Computed values

Formula; Symmetry; Case; Functional; Remark; Formation energy from the elements [eV/atom]; lab value
Al5N3P2; No. 166; -; DFT-LDA; -; -0.78; -
Mn5FeSn2; No. 38; -; GGA-PBEsol; -; 0.08; -
GaBNP; No. 156; -; PET-MAD-S 1.6+D3(BJ) (machine-learned potential); -; -0.55; -
KH2N; No. 82; -; r²SCAN; doubtful: it includes the strain energy of another functional's geometry; -0.40; KH2N (P21/m): formation enthalpy -128.9 kJ/mol, or -0.334 eV/atom (single crystal, 298 K)
GeS; No. 216; -; DFT-LDA; -; 0.04; GeS (orthorhombic, Pnma): formation enthalpy -69 kJ/mol
BiSbSeTe2; -; two-dimensional structure; MACE-MPA-0+D3(BJ) (machine-learned potential); -; -0.17; -
Mg4ZrSiO8; No. 12; -; GGA-PBE; -; -2.67; -
AlB2As3; No. 187; -; PBE+D3; doubtful: it includes the strain energy of another functional's geometry; 0.27; -
ordered NiSi0.25Ge0.75; No. 107; -; GGA-PBE; -; -0.26; -
CdGa2SnO6; No. 187; -; r²SCAN; -; -1.36; -
ZrSi4N5; No. 166; -; AM05; doubtful: it includes the strain energy of another functional's geometry; -0.55; -
CdSb; P63mc; -; GGA-PBEsol; doubtful: it includes the strain energy of another functional's geometry; 0.22; CdSb (Pbca): formation enthalpy -15.1 kJ/mol (298 K)
TaNbSe5; No. 10; -; MACE-MPA-0 (machine-learned potential); -; -0.42; -
Pb4SeSTe2; No. 123; -; PET-OMAD-S (machine-learned potential); -; -0.40; -
Pb2ZrTiO6; No. 25; -; LAK; doubtful: it includes the strain energy of another functional's geometry; -2.76; -
Zr2N2O; I4/mmm; -; GGA-PBEsol; -; -2.19; -
HfSnGe2O8; No. 35; -; LAK; -; -2.37; -
Ag3Ni3Sn2; No. 115; -; MACE-MPA-0 (machine-learned potential); -; 0.00; -
ZrVN2; No. 123; -; DFT-LDA; doubtful: it includes the strain energy of another functional's geometry; -1.89; -
KLiBi2O6; R32; -; SevenNet-l3i5 (machine-learned potential); -; -1.08; -
Au3CuSn4; No. 51; -; MACE-MPA-0 (machine-learned potential); -; -0.13; -
beta-FeB; -; -; GGA-PBEsol; -; -0.12; formation enthalpy -71.2 kJ/mol, or -0.369 eV/atom (powder, 298 K)
Ni2Ge; P63/mmc; -; revPBE; doubtful: it includes the strain energy of another functional's geometry; -0.20; Ni2Ge (Pnma): formation enthalpy -26.3 kcal/mol (298 K)
Ge2SSe; Pmn21; -; MACE-MPA-0 (machine-learned potential); doubtful: it includes the strain energy of another functional's geometry; -0.24; -
HfW2TiO8; P2/m; -; BLYP; doubtful: it includes the strain energy of another functional's geometry; -2.64; -
LuYHg6; No. 166; -; r²SCAN; doubtful: it includes the strain energy of another functional's geometry; -0.32; -
Al2NP; No. 187; -; PET-MAD-S 1.6+D3(BJ) (machine-learned potential); doubtful: it relaxed to a cell whose proportions differ from the given one's by over 8%; 0.09; -
Y3InN4; No. 139; -; GGA-PBE; doubtful: it includes the strain energy of another functional's geometry; -1.43; -
RbNaSe; No. 216; -; SevenNet-l3i5 (machine-learned potential); -; -0.98; -
SnWO5; No. 38; -; PW91; doubtful: it includes the strain energy of another functional's geometry; -1.84; -
GaB5N5P; No. 156; -; rVV10; -; -0.39; -
HfTi3VN5; R3m; -; GGA-PBE; -; -1.56; -